PBE+D3(BJ) gives CuSnO2 [P4mm] a volume of 15.5 Å³/atom.

DFT-r2SCAN gives rhombohedral Zr$_{4}$C$_{3}$N [R$\bar{3}$m] a density of states within about 0.2 eV of the Fermi level of 0.153 states/eV per atom.

optB88-vdW gives neutral V$_{W}$ in hexagonal NbWS$_{4}$ [P$\bar{6}$m2] (24-atom cell, from the pure elements) (remark: doubtful: it includes the strain energy of another functional's geometry) a formation energy of 5.92 eV.

DFT-r2SCAN gives neutral V$_{C}$ in 3C-carborundum (32-atom cell, Si-rich) a formation energy of 4.71 eV.

DFT-r2SCAN gives the B2 CoTi(1 1 0) surface (8.4 Å film) (remark: doubtful) a net magnetic moment of 0.16 μB/atom.

DFT-PBEsol gives O$_{N}$ (site 1 of 2) in β-trisilicon tetranitride (1 in 16) a substitution energy of 1.01 eV.

When bulk HfO2 (monoclinic, P21/c) is measured, the band gap is 5.8 eV. DFT-PBEsol predicts that the ferroelectric orthorhombic hafnium(IV) oxide(0 1 0) surface (5.0 Å film) has a calculated band gap of 3.44 eV.

DFT-r2SCAN gives a (0 0 1) slab of monoclinic MgSiO$_{3}$ (magnesium metasilicate) [C2/m] (11.1 Å film) an ionization energy of 6.32 eV.

PET-OMat-S (machine-learned potential) predicts that a (10$\bar{1}$0) slab of hexagonal MoN (molybdenum mononitride) [P6$_{3}$/mmc] (5.0 Å film) has a surface energy of 1.56 J/m2.

PBE+D3(BJ) gives a nanosheet of monoclinic Sb$_{2}$S$_{3}$ (diantimony trisulfide) [C2/m] (1 layer) an ionization energy of 6.10 eV.

PBE+D3 predicts that a nanosheet of monoclinic ordered Sb$_{2}$Se$_{1.5}$Te$_{1.5}$ [Pm] (1 layer) (remark: doubtful: it includes the strain energy of another functional's geometry) has a formation energy of -0.12 eV/atom.

Measurements on GaTe0.5Se0.5 (alloy, monoclinic, C2/m) find a band gap of 1.8 eV (nanostructure, photoluminescence). HSE06@PBE predicts that rhombohedral ordered GaTe$_{0.5}$Se$_{0.5}$ [R3m] has a calculated smallest direct gap of 0.696 eV.